formula; symmetry; case; theory; remark; result; measured
ordered InSe₀.₅S₀.₅; P3m1; point defect Te_{Se} (site 2 of 3), 1 out of 9; B1WC; -; "calculated largest spacing between adjacent energy levels near the Fermi level 1.260 eV; calculated E_LUMO − E_HOMO 1.260 eV"; -
SrLu2O4; Cmcm; -; GGA-PBEsol; -; "calculated largest spacing between adjacent energy levels near the Fermi level 2.830 eV; calculated E_LUMO − E_HOMO 2.830 eV"; -
LaInO₃; P6₃/mmc; -; GW (G0W0@r2SCAN); -; "calculated largest spacing between adjacent energy levels near the Fermi level 3.534 eV; calculated E_LUMO − E_HOMO 3.534 eV"; -
Ca₂MnI₆; -; two-dimensional crystal; HSE06; -; "calculated largest spacing between adjacent energy levels near the Fermi level 4.330 eV; calculated E_LUMO − E_HOMO 4.330 eV; highest spin moment of any atom 4.560 μB"; -
KLiZnO2; C2/m; -; PBEsol+D3(BJ); -; "calculated largest spacing between adjacent energy levels near the Fermi level 2.274 eV; calculated E_LUMO − E_HOMO 2.274 eV"; -
BiTaO4; P-1; As substituting for Ta (site 2 of 2), 12.5% As; HSE06; -; "calculated largest spacing between adjacent energy levels near the Fermi level 4.286 eV; calculated E_LUMO − E_HOMO 4.286 eV"; undoped BiTaO4 (P-1): band gap = 2.77 eV (powder, UV-visible diffuse reflectance)
Be₂H₄BNO₃F₂; R3; point defect Si_{B}, 1 out of 4; DD-RSH-CAM; -; "calculated largest spacing between adjacent energy levels near the Fermi level 6.088 eV; calculated E_LUMO − E_HOMO 6.088 eV; total magnetization of the cell 1 μB; highest spin moment of any atom 0.131 μB"; undoped Be2H4BNO3F2 (R32): optical gap = 8.12 eV (UV absorption edge)
orthorhombic ZnSiN₂; Pna2₁; -; OFR2; -; "calculated largest spacing between adjacent energy levels near the Fermi level 3.386 eV; calculated E_LUMO − E_HOMO 3.386 eV"; -
ZnPSeS₂; -; point defect Se_{S}[0] in a sheet, supercell of 30 atoms; HISS; -; "calculated largest spacing between adjacent energy levels near the Fermi level 3.490 eV; calculated E_LUMO − E_HOMO 3.490 eV"; -
InBiTe; Pnma; -; HSE06; -; "calculated largest spacing between adjacent energy levels near the Fermi level 1.006 eV; calculated E_LUMO − E_HOMO 1.006 eV"; -
tetragonal ZrOS; P4/nmm; neutral Zr vacancy, 24-atom cell; HSE06; -; "calculated largest spacing between adjacent energy levels near the Fermi level 1.935 eV; calculated E_LUMO − E_HOMO 0.000 eV"; -
AgC₂N₂H₄S; P1̄; point defect Cd_{Ag}, 1 out of 6; HISS; -; "calculated largest spacing between adjacent energy levels near the Fermi level 2.183 eV; calculated E_LUMO − E_HOMO 1.294 eV; total magnetization of the cell 1 μB; highest spin moment of any atom 0.226 μB"; -
BaTiN₂; P4/nmm; point defect V_{N}[0] (4-fold site), supercell of 32 atoms; DD-RSH-CAM; doubtful: the moment doesn't fit the electron count, so bands are partly filled on this k-mesh; "calculated largest spacing between adjacent energy levels near the Fermi level 0.503 eV; calculated E_LUMO − E_HOMO 0.000 eV; total magnetization of the cell 0.500 μB; highest spin moment of any atom 0.071 μB"; -
CuIn2Se3Cl; P1; neutral Cu vacancy, 35-atom cell; HSE06; -; "calculated largest spacing between adjacent energy levels near the Fermi level 1.739 eV; calculated E_LUMO − E_HOMO 0.000 eV"; -
tetragonal HfO₂; -; vanadium substituting for Hf, 1 out of 16; HSE06; -; "calculated largest spacing between adjacent energy levels near the Fermi level 2.981 eV; calculated E_LUMO − E_HOMO 2.981 eV; total magnetization of the cell 1 μB; highest spin moment of any atom 0.818 μB"; undoped HfO2 (monoclinic, P21/c): band gap = 5.7 eV
ordered Mg₀.₇₅Hg₀.₂₅Te; P4̄3m; point defect Se_{Te}, 1 out of 16; r2SCANh; -; "calculated largest spacing between adjacent energy levels near the Fermi level 2.050 eV; calculated E_LUMO − E_HOMO 2.050 eV"; -
CaSnO3; R-3; -; HSE06; -; "calculated largest spacing between adjacent energy levels near the Fermi level 4.851 eV; calculated E_LUMO − E_HOMO 4.851 eV"; band gap = 4.4 eV (powder, optical absorption)
Li₂ThTl₂S₄; C2/m; point defect Sb_{S} (next to 1 Li), 1 out of 16; GGA-PBEsol; doubtful: the moment doesn't fit the electron count, so bands are partly filled on this k-mesh; "calculated largest spacing between adjacent energy levels near the Fermi level 0.794 eV; calculated E_LUMO − E_HOMO 0.000 eV"; -
BeAg₂SnSe₄; I4̄2m; point defect Zn_{Be}, 1 out of 4; HSE06; -; "calculated largest spacing between adjacent energy levels near the Fermi level 0.741 eV; calculated E_LUMO − E_HOMO 0.741 eV"; -
LiScRhSb; F4̄3m; point defect Ru_{Rh}, 1 out of 8; r2SCAN+rVV10; -; "calculated largest spacing between adjacent energy levels near the Fermi level 1.080 eV; calculated E_LUMO − E_HOMO 0.000 eV"; -
MgB₇; C2/m; point defect O_{B} (site 1 of 5), 1 out of 56; RS-DDH; doubtful; calculated largest spacing between adjacent energy levels near the Fermi level 0.434 eV; undoped MgB7 (Imma): band gap = 1.9 eV (single crystal, UV-vis spectroscopy)
Sr₂HgO₂Br₂; C2/m; -; HISS; -; "calculated largest spacing between adjacent energy levels near the Fermi level 5.165 eV; calculated E_LUMO − E_HOMO 5.165 eV"; -
Cs₂SnCl₂At₂; I4/mmm; point defect Br_{Cl}, 1 out of 10; HSE06; -; "calculated largest spacing between adjacent energy levels near the Fermi level 2.087 eV; calculated E_LUMO − E_HOMO 2.087 eV"; -
Pb₆SnSe₇; C2/m; -; HSE06; -; "calculated largest spacing between adjacent energy levels near the Fermi level 0.591 eV; calculated E_LUMO − E_HOMO 0.591 eV"; -
ZnIn₂S₂Se₂; P1; point defect As_{S} (site 2 of 2), 1 out of 10; GW (G0W0@r2SCAN); -; "calculated largest spacing between adjacent energy levels near the Fermi level 1.339 eV; calculated E_LUMO − E_HOMO 1.339 eV"; -
SrCO₃; Imm2; -; r²SCAN; -; "calculated largest spacing between adjacent energy levels near the Fermi level 5.116 eV; calculated E_LUMO − E_HOMO 5.116 eV"; -
BaLa₂RuO₆; R3̄; point defect Hᵢ[0], supercell of 40 atoms; PBEsol0; -; "calculated largest spacing between adjacent energy levels near the Fermi level 2.252 eV; calculated E_LUMO − E_HOMO 2.252 eV; total magnetization of the cell 7 μB; highest spin moment of any atom 1.377 μB"; -
Cs₂AlF₅; P4/mmm; point defect Si_{Al}, 1 out of 4; HSE06; doubtful: the moment doesn't fit the electron count, so bands are partly filled on this k-mesh; "calculated largest spacing between adjacent energy levels near the Fermi level 7.144 eV; calculated E_LUMO − E_HOMO 0.000 eV; total magnetization of the cell 0.749 μB; highest spin moment of any atom 0.005 μB"; -
Be4FeSi; F-43m; Re substituting for Fe, 12.5% Re; GGA-PBEsol; -; "calculated largest spacing between adjacent energy levels near the Fermi level 0.560 eV; calculated E_LUMO − E_HOMO 0.000 eV"; -
SrV₂O₅; P2₁/m; -; r2SCAN0; doubtful; calculated largest spacing between adjacent energy levels near the Fermi level 4.555 eV; -
AgAlSSe; I2₁2₁2₁; point defect Ga_{Al}, 1 out of 8; GW (G0W0@r2SCAN); -; "calculated largest spacing between adjacent energy levels near the Fermi level 2.469 eV; calculated E_LUMO − E_HOMO 2.469 eV"; -
In₂Al₅P₄Sb₃; Cm; point defect Sn_{In} (next to 4 P), 16.7% Sn doping; HSE06; -; "calculated largest spacing between adjacent energy levels near the Fermi level 0.613 eV; calculated E_LUMO − E_HOMO 0.000 eV"; -